First-principles data

## A15 PtCr₃, at 3 GPa
GGA-PBEsol results
density of states within about 0.2 eV of the Fermi level: 1.453 states/eV per atom

## La-In-Al compound LaInAl₃ in #107
r²SCAN results
density of states within about 0.2 eV of the Fermi level: 0.500 states/eV per atom
Drude plasma energy (mean over directions): 4.892 eV
Drude plasma energy (in the basal plane): 4.728 eV
Drude plasma energy (along c): 5.206 eV
resistivity times mean free path, ρλ (mean over directions): 13.91 10⁻¹⁶ Ω m²
resistivity times mean free path, ρλ (in the basal plane): 15.68 10⁻¹⁶ Ω m²

## lithium barium titanium oxide LiBa₂TiO₆ in #225, at the lattice parameters of LiBa₂RuO₆
GGA-PBEsol results
remark: doubtful: two programs disagree under PBEsol
density of states within about 0.2 eV of the Fermi level: 0.642 states/eV per atom
largest spin moment on one atom: 0.488 μB

## barium cobalt nickel phosphide BaCoNiP₂ in #119
vdW-DF2 results
density of states within about 0.2 eV of the Fermi level: 0.951 states/eV per atom
spin polarisation near the Fermi level: -15.55 %
largest spin moment on one atom: 0.611 μB

## Y-Sc-In compound YSc₃In₄ in #139
DFT-LDA results
density of states within about 0.2 eV of the Fermi level: 0.939 states/eV per atom

## Ba2NiZn in R3m
r²SCAN results
density of states within about 0.2 eV of the Fermi level: 0.840 states/eV per atom
mean Fermi velocity: 2.960 10⁵ m/s

## strontium platinum silver germanide SrPtAgGe₂ in #119
MN15-L results
density of states within about 0.2 eV of the Fermi level: 0.461 states/eV per atom

## Ru-Ir compound Ru₇Ir in #187
HSEsol+SOC results
density of states within about 0.2 eV of the Fermi level: 0.601 states/eV per atom

## yttrium hafnium niobium silicide Y₂HfNbSi₂ in #115, at the lattice parameters of Y₂TaNbSi₂
r2SCAN+D3(BJ)-ATM results
density of states within about 0.2 eV of the Fermi level: 0.846 states/eV per atom

## Cd2Ag3 in Immm
optB88-vdW results
density of states within about 0.2 eV of the Fermi level: 0.275 states/eV per atom

## AlB2-type chromium diboride, (11-20) biaxial strain, ε = +0.75%
r²SCAN results
density of states within about 0.2 eV of the Fermi level: 0.394 states/eV per atom
mean Fermi velocity: 3.257 10⁵ m/s
spin polarisation near the Fermi level: 66.91 %
largest spin moment on one atom: 2.118 μB
energy relative to the unstrained cell: 1.459 meV/atom
mean in-plane stress, positive in tension: 3.986 GPa
experiment: unstrained CrB2 (hexagonal C32 (AlB2-type), P6/mmm): ordered moment = 0.5 μB (single crystal, for Cr, neutron scattering)

## NbZn2Mg in P4/mmm
rMS-RPBEl results
density of states within about 0.2 eV of the Fermi level: 0.466 states/eV per atom
mean Fermi velocity: 4.402 10⁵ m/s

## titanium tantalum indium carbide Ti₃TaIn₂C₂ in #156
GGA-PBEsol results
density of states within about 0.2 eV of the Fermi level: 0.376 states/eV per atom
shear modulus (Hill average): 105.9 GPa
Young's modulus (Hill average): 258.0 GPa
elastic constant C11: 305.0 GPa
elastic constant C12: 75.60 GPa
elastic constant C13: 85.90 GPa

## Ir-Rh compound IrRh₂ in #164
SCAN results
density of states within about 0.2 eV of the Fermi level: 1.029 states/eV per atom
mean Fermi velocity: 5.883 10⁵ m/s

## Zr-Al compound ZrAl in #123
r2SCAN+D3(BJ) results
density of states within about 0.2 eV of the Fermi level: 0.677 states/eV per atom
mean Fermi velocity: 5.318 10⁵ m/s
Drude plasma energy (mean over directions): 5.498 eV
Drude plasma energy (in the basal plane): 5.849 eV
Drude plasma energy (along c): 4.719 eV
resistivity times mean free path, ρλ (mean over directions): 9.741 10⁻¹⁶ Ω m²

## Cu-Au-Ag compound Cu₂Au₂Ag in #15, (001) biaxial strain, ε = +1.5%
LDA (VWN) results
density of states within about 0.2 eV of the Fermi level: 0.289 states/eV per atom